[PBE0@PBE] cesium dichloroiodide (CsICl2) in R-3m, applied [0001]–[1-100] shear of +1.5%: calculated smallest direct gap = 4.388 eV
[r2SCAN meta-GGA] LaScTa2O8 in P2: electron effective mass = 2.37 m_e
[MACE-MPA-0 (machine-learned potential)] CeCoSi (cerium cobalt silicide) in P4/nmm: formation energy = -0.67 eV/atom
[Stillinger-Weber (force field)] Cd3SSeTe in Cm: volume = 28.6 Å³/atom
[HSE06+D3(BJ)] B1 calcium selenide, under 0.5 GPa pressure: calculated smallest direct gap = 4.075 eV [measured: CaSe (Fm-3m) at ambient pressure: smallest direct gap = 4.9 eV]
[DFT-LDA] VTa2NbS8 (vanadium tantalum niobium sulfide) in Pmmm: density of states within about 0.4 eV of the Fermi level = 0.586 states/eV per atom, spin polarisation near the Fermi level = 7.30 %, largest spin moment on one atom = 0.411 μB
[PET-OMat-S (machine-learned potential)] Ta2HfSi6 (tantalum hafnium silicide) in C222: shear modulus (Hill average) = 114.1 GPa, Young's modulus (Hill average) = 278.6 GPa
[DFT (PBEsol)] SrCaV2O6 in P4/mmm: density of states within about 0.2 eV of the Fermi level = 0.315 states/eV per atom, spin polarisation near the Fermi level = 10.65 %